MoSbO$_{4}$ (space group Cc) | r²SCAN+U | shear modulus G: 56 GPa | E-modulus: 134 GPa
YVNi (space group P4/nmm) | DFT-r2SCAN | shear modulus G: 32 GPa | E-modulus: 85 GPa
Ti$_{8}$Ta$_{6}$N$_{11}$ (space group R$\bar{3}$m) | DFT-r2SCAN | shear modulus G: 151 GPa | E-modulus: 386 GPa
CNCl (space group Pmmn) | r²SCAN+rVV10 | shear modulus G: 6 GPa | E-modulus: 16 GPa
AlB2-type ScB2 (space group P6/mmm) | DFT-r2SCAN | shear modulus G: 204.1 GPa | E-modulus: 455 GPa; vs measured: Young's modulus 480 GPa (experiment quoted from Levchenko et al.)
In$_{2}$Te$_{3}$ (indium sesquitelluride) (space group P6$_{1}$) | r²SCAN+rVV10 | shear modulus G: 12 GPa | E-modulus: 30 GPa
spinel Cu$_{2}$GeO$_{4}$ | r²SCAN+U | shear modulus G: 61 GPa | E-modulus: 157 GPa
K2NiF4-type Ba$_{2}$RuO$_{4}$ (space group I4/mmm) | DFT-r2SCAN | shear modulus G: 58 GPa | E-modulus: 149 GPa
FeInO$_{3}$ (space group R3m) | DFT-r2SCAN | shear modulus G: 71 GPa | E-modulus: 190 GPa
HfZr$_{3}$W$_{3}$ (space group P6mm) | DFT-r2SCAN | shear modulus G: 50 GPa | E-modulus: 137 GPa
Cr$_{2}$Ru$_{3}$Al (space group P$\bar{3}$m1) | DFT-PBEsol | shear modulus G: 120 GPa | E-modulus: 310 GPa
MnCoSi$_{2}$ (space group P2$_{1}$) | DFT-r2SCAN | shear modulus G: 114 GPa | E-modulus: 289 GPa